DFT results

crystal & symmetry & system & observed & theory & remark & result \\
\hline
Sr$_{2}$PVO$_{6}$ & #123 & - & - & MACE-MPA-0 (machine-learned potential) & - & elastic stiffness coefficient c$_{44}$ 87.90 GPa; Poisson's ratio (Hill) 0.251; longitudinal sound speed in the polycrystalline material 6.993 km/s; transverse elastic wave velocity in the polycrystal 4.034 km/s; Debye temperature (elastic) 590.8 K \\
Al$_{4}$Ni$_{2}$TaTi & #25 & - & - & SevenNet-0 (machine-learned potential) & doubtful: it relaxed to a cell whose proportions differ from the given one's by over 8% & lowest ω$_{opt}$(Γ) (< 0 if imaginary) 60.19 cm^-1 \\
Mo$_{3}$WS$_{4}$Se$_{4}$ & #156 & uniaxial strain ∥ [11$\bar{2}$0]: -3% & - & PBE+D3(BJ) & - & lattice parameter along the a axis 3.202 Å; lattice parameter c 24.96 Å; crystallographic density D$_{x}$ 6.990 g/cm³; mean nearest-neighbour distance 2.441 Å; shortest center-to-vertex distance in the Mo coordination polyhedron 2.388 Å; longest center-to-vertex distance in the Mo coordination polyhedron 2.532 Å \\
Sn$_{3}$SiO$_{8}$ & #47 & - & - & SevenNet-0 (machine-learned potential) & - & E$_{f}$ -1.79 eV atom⁻¹ \\
HT-clinoenstatite MgSiO$_{3}$ & - & +1.5% equibiaxial strain in (001), other strain components zero & - & PET-OMat-S (machine-learned potential) & - & E$_{strained}$ − E$_{unstrained}$ 3.368 meV atom⁻¹; average of the two in-plane principal stresses (tension taken as positive) 3.032 GPa \\
InAu & #123 & uniaxial strain ∥ [001]: +3% & - & PBEsol & - & lowest ω$_{opt}$(Γ) (< 0 if imaginary) 62.91 cm^-1 \\
YB$_{3}$O$_{6}$ & #72 & +2.4% (100) biaxial strain & - & HSE06@PBE & - & calculated energy band gap 6.94 eV \\
galena (PbS) & - & uniaxial strain ∥ [001]: -1.2% & unstrained PbS (Fm-3m): highest zone-centre phonon = 65 cm⁻¹ (at 300 K) & PBEsol & without LO-TO splitting & ω$_{max}$(Γ) 99 cm^-1 \\
wurtzite MgO & - & - & MgO (Fm-3m): band gap = 7.83 eV & HSEsol & - & calculated energy band gap 4.99 eV \\
Ni$_{3}$CoGe$_{2}$Si$_{2}$ & #6 & -1.2% (001) biaxial strain & - & PBEsol & - & lattice parameter along the a axis 5.224 Å; cell length b 3.221 Å; lattice parameter c 5.801 Å; crystallographic density D$_{x}$ 7.425 g/cm³; mean nearest-neighbour distance 2.280 Å; shortest center-to-vertex distance in the Ge coordination polyhedron 2.300 Å \\
TiHfSr$_{2}$O$_{6}$ & #225 & - & - & PBE & - & volume 13.2 Å³ per atom \\
In$_{4}$SbAs$_{3}$ & #215 & - & - & MACE-MPA-0 (machine-learned potential) & - & bulk modulus K 47 GPa \\
ThP$_{2}$ & #129 & - & - & r²SCAN+SOC & - & E$_{f}$ -1.17 eV atom⁻¹ \\
Co$_{3}$TaCu$_{2}$ & #8 & - & - & LDA & - & DOS within ~0.4 eV of E$_{F}$ 1.057 states/eV per atom; spin polarization around the Fermi energy -25.42 %; highest spin magnetic moment among all atomic sites 0.997 μ_B \\
SnSi$_{3}$Ge$_{4}$ & #25 & +1% (001) biaxial strain & - & PBE0@PBE & doubtful: the step to a band edge, which was taken from another method's bands, may not hold here & calculated energy band gap 1.34 eV \\
TaK$_{2}$SbO$_{6}$ & #123 & - & - & PBEsol & - & lowest ω$_{opt}$(Γ) (< 0 if imaginary) 79.93 cm^-1 \\